Calculated properties

We ran hybrid DFT (HSE06) on monoclinic Na2Ga2Te3 in C2/m and found that its theoretical band gap is 1.9 eV.
We ran hybrid DFT (HSE06) on Ca4AsSe2I in P2/m and found that its theoretical band gap is 1.3 eV.
When orthorhombic NiPd3Cu4 in Immm is calculated with DFT (r2SCAN), the theoretical band gap is 0.0 eV.
We ran hybrid DFT (HSE06) on NiV3(PO4)6 in P1 and found that its theoretical band gap is 1.9 eV.
We ran DFT (r2SCAN) on monoclinic KNbO2F2 in P2_1/m and found that its theoretical band gap is 3.2 eV.
When trigonal KSrCrF6 in P-31c is calculated with hybrid DFT (HSE06), the theoretical band gap is 6.0 eV.
We ran DFT (r2SCAN) on orthorhombic La5Y3 in Cmmm and found that its theoretical band gap is 0.0 eV.
When rhombohedral Ba2ThP2N6 in R-3m is calculated with hybrid DFT (HSE06), the theoretical band gap is 2.8 eV.
When Ca2Fe2O5 in Ima2 is calculated with r²SCAN+U, the theoretical band gap is 2.2 eV.
When monoclinic Cs2Na2ThO4 in C2/m is calculated with hybrid DFT (HSE06), the theoretical band gap is 3.6 eV.
We ran hybrid DFT (HSE06) on rhombohedral Gd2MgCoO6 in R-3 and found that its theoretical band gap is 2.8 eV.
When monoclinic SrLa5N6 in C2/m is calculated with DFT (r2SCAN), the theoretical band gap is 0.0 eV.
When monoclinic AcCO in C2/m is calculated with DFT (r2SCAN), the theoretical band gap is 3.6 eV.
When rhombohedral CuNiSeS in R3m is calculated with hybrid DFT (HSE06), the theoretical band gap is 0.0 eV.
When monoclinic TlNp2F8 in C2/m is calculated with hybrid DFT (HSE06), the theoretical band gap is 0.3 eV.
When monoclinic LaTh2PuS4 in P2/m is calculated with hybrid DFT (HSE06), the theoretical band gap is 0.0 eV.
We ran DFT (r2SCAN) on Sc6CuZn5 in Cmmm and found that its theoretical band gap is 0.0 eV.
We ran DFT (r2SCAN) on cubic PuPt4Au in F-43m and found that its theoretical band gap is 0.0 eV.
We ran hybrid DFT (HSE06) on monoclinic Na2CaPd2O6 in C2/m and found that its theoretical band gap is 2.6 eV.
When trigonal BaMgZn2Al2 in P-3m1 is calculated with DFT (r2SCAN), the theoretical band gap is 0.0 eV.
When Ba2CaWO6 in I4/m is calculated with GW (G0W0 from r²SCAN), the theoretical band gap is 4.8 eV. Measurements on Ba2CaWO6 (I4/m) find a band gap of 3.6 eV (powder, diffuse reflectance).
When rhombohedral Ra4NiRe2O12 in R-3m is calculated with hybrid DFT (HSE06), the theoretical band gap is 3.4 eV.
When monoclinic Rb2HoTmS4 in P2/m is calculated with hybrid DFT (HSE06) (remark: 4f levels left out), the theoretical band gap is 3.2 eV.
When Na3Sr2PaS6 in C2/m is calculated with r²SCAN+rVV10, the theoretical band gap is 2.3 eV.